Calculated properties

orthorhombic ordered In<sub>0.5</sub>Al<sub>0.5</sub>P<sub>0.5</sub>As<sub>0.5</sub> [Pmm2], -1.5% uniaxial strain along [001] by r²SCAN (remark: without LO-TO splitting) -> highest-frequency Γ mode without LO–TO splitting 411 1/cm
rhombohedral CaPtAl<sub>2</sub> [R3m] by GGA-PBEsol -> ΔH<sub>f</sub> -0.8 eV/atom
tetragonal MoCu<sub>3</sub>Al<sub>2</sub> [P4/mmm] by BEEF-vdW -> D(E) averaged from about 0.2 eV below to about 0.2 eV above E<sub>F</sub> 0.193 states/eV per atom, G<sub>Hill</sub> 70.80 GPa, polycrystalline Young's modulus (Hill) 182.0 GPa, elastic stiffness c11 226.2 GPa, elastic stiffness c12 89.31 GPa, elastic stiffness c13 122.5 GPa
rhombohedral ordered ZnSn<sub>0.5</sub>Si<sub>0.5</sub>O<sub>3</sub> [R3], +2.4% biaxial strain in the (11-20) plane by GGA-PBEsol -> lowest zone-centre optic mode frequency (negative when imaginary) 95.50 1/cm, average ε<sub>∞</sub> 4.639, directionally averaged long-wavelength refractive index 2.154
tetragonal Cs<sub>2</sub>TeBr<sub>4</sub>I<sub>2</sub> [I4/mmm] by WC -> theoretical minimum direct band gap 2.102 eV
tetragonal In<sub>2</sub>SnS [I-42d], +2.25% uniaxial strain along [110], other dimensions held by PET-OMat-S (machine-learned potential) -> lowest zone-centre optic mode frequency (negative when imaginary) 33.90 1/cm
tetragonal ordered Sr<sub>0.75</sub>Ca<sub>0.25</sub>Br<sub>2</sub> [I4/mmm], +3% uniaxial strain along [001] by PET-MAD-S 1.6 (machine-learned potential) (remark: without LO-TO splitting) -> highest-frequency Γ mode without LO–TO splitting 164 1/cm
trigonal BaCo<sub>2</sub>O<sub>6</sub> [P-31m] by HSE -> average volume per atom 13 Å³ per atom
tetragonal Mg<sub>4</sub>GeSe<sub>5</sub> [I4/m], +1.5% biaxial strain in the (001) plane, other dimensions held by GGA-PBEsol -> strain energy 4.525 meV/atom, mean in-plane normal stress in the tension-positive convention 2.250 GPa
orthorhombic ordered Cd<sub>0.5</sub>Hg<sub>0.25</sub>Zn<sub>0.25</sub>Se<sub>0.75</sub>S<sub>0.25</sub> [Pmm2] by BEEF-vdW -> ΔH<sub>f</sub> -0.5 eV/atom
orthorhombic V<sub>3</sub>Co<sub>6</sub>Zn<sub>2</sub>Ga [Immm] by PET-OMat-S (machine-learned potential) -> ΔH<sub>f</sub> -0.2 eV/atom
trigonal Zn<sub>6</sub>S<sub>5</sub>Te [P3m1] by GGA-PBEsol -> elastic stiffness c33 139.4 GPa, elastic stiffness c44 25.30 GPa, Voigt-Reuss-Hill Poisson ratio ν<sub>VRH</sub> 0.308, aggregate compressional wave velocity V<sub>P</sub> 4.973 km/s, shear sound speed (polycrystalline) 2.619 km/s, elastic Debye temperature θ<sub>D</sub> 318.2 K
Mo3Ir2Cu3 [Amm2] by PET-MAD-S 1.6 (machine-learned potential) -> G<sub>Hill</sub> 45.94 GPa, polycrystalline Young's modulus (Hill) 128.2 GPa, Voigt-Reuss-Hill Poisson ratio ν<sub>VRH</sub> 0.395, aggregate compressional wave velocity V<sub>P</sub> 4.545 km/s, shear sound speed (polycrystalline) 1.894 km/s, elastic Debye temperature θ<sub>D</sub> 264.8 K
CrB-type niobium monoboride, +3% biaxial strain in the (010) plane by OFR2 -> average volume per atom 12 Å³ per atom; vs experiment: unstrained NbB (Cmcm): volume = 11.39 Å³/atom (diffraction)
tetragonal Ta<sub>4</sub>AlGe [I422] by DFT-LDA -> D(E) averaged from about 0.2 eV below to about 0.2 eV above E<sub>F</sub> 0.619 states/eV per atom
hexagonal WGe<sub>2</sub> (tungsten digermanide) [P6<sub>2</sub>22] by r²SCAN -> D(E) averaged from about 0.4 eV below to about 0.4 eV above E<sub>F</sub> 0.276 states/eV per atom, highest Gamma-point phonon wavenumber of the calculated cell 251.8 1/cm
tetragonal Mo<sub>2</sub>IrRu<sub>5</sub>Al<sub>4</sub> [I4/mmm] by PET-OMAD-S (machine-learned potential) -> ΔH<sub>f</sub> -0.5 eV/atom
hexagonal ordered SrAg<sub>3</sub>Al<sub>0.5</sub>Ga<sub>1.5</sub> [P-6m2] by SCAN+rVV10 -> formation energy referenced to the P6/mmm phases of SrAg<sub>3</sub>Ga<sub>2</sub> and SrAg<sub>3</sub>Al<sub>2</sub> -0.872 meV/atom
cubic CsTaF<sub>6</sub> (cesium hexafluorotantalate(V)) [Fm-3m] by HSE -> theoretical electronic band gap 8.7 eV
SrLa2Se4 [Fd-3m] by r2SCAN+D3(BJ) -> theoretical minimum direct band gap 2.779 eV
trigonal Ta<sub>2</sub>W<sub>3</sub>Mo<sub>4</sub> [P-3m1] by r²SCAN -> ΔH<sub>f</sub> -0.1 eV/atom
tetragonal AgGaGeO<sub>4</sub> [I-4], on the lattice of AgAlGeO4 by HISS -> theoretical minimum direct band gap 4.223 eV
orthorhombic CaZn<sub>4</sub>Se<sub>4</sub>Te [Imm2], +3% shear strain between [100] and [010] by HSE -> theoretical minimum direct band gap 2.012 eV
tetragonal YRu<sub>2</sub>AlSi [I4mm] by MS2 -> average volume per atom 17 Å³ per atom
hexagonal FeCo<sub>4</sub>Mn [P6/mmm], -2.4% uniaxial strain along [0001] by r²SCAN (remark: doubtful) -> average volume per atom 11 Å³ per atom
hexagonal SrCu<sub>2</sub> [P6/mmm] by SevenNet-0 (machine-learned potential) -> elastic stiffness c44 18.27 GPa, Voigt-Reuss-Hill Poisson ratio ν<sub>VRH</sub> 0.356, aggregate compressional wave velocity V<sub>P</sub> 3.574 km/s, shear sound speed (polycrystalline) 1.689 km/s, elastic Debye temperature θ<sub>D</sub> 200.7 K
trigonal ordered HgBeS<sub>0.5</sub>Se<sub>1.5</sub> [P3m1] by GGA-PBEsol (remark: without LO-TO splitting) -> highest-frequency Γ mode without LO–TO splitting 597 1/cm
monoclinic MgGeP<sub>2</sub>O<sub>8</sub> [C2/m] by r2SCAN-L -> average volume per atom 10 Å³ per atom
rhombohedral ordered BeZnS<sub>1.25</sub>Se<sub>0.75</sub> [R3m] by PET-OMAD-S (machine-learned potential) -> ΔH<sub>f</sub> -0.8 eV/atom
trigonal HfTi<sub>2</sub>Te<sub>6</sub> [P-31m], -1% biaxial strain in the (0001) plane by DFT-LDA -> D(E) averaged from about 0.2 eV below to about 0.2 eV above E<sub>F</sub> 0.475 states/eV per atom
CaNi4O8 [R-3m], -1% uniaxial strain along [0001] by rev-vdW-DF2+U -> net magnetic moment μ 0.2 μB/atom
trigonal Cr<sub>6</sub>N [P-31m], on the lattice of Cr6O by r²SCAN (remark: without LO-TO splitting) -> highest-frequency Γ mode without LO–TO splitting 661 1/cm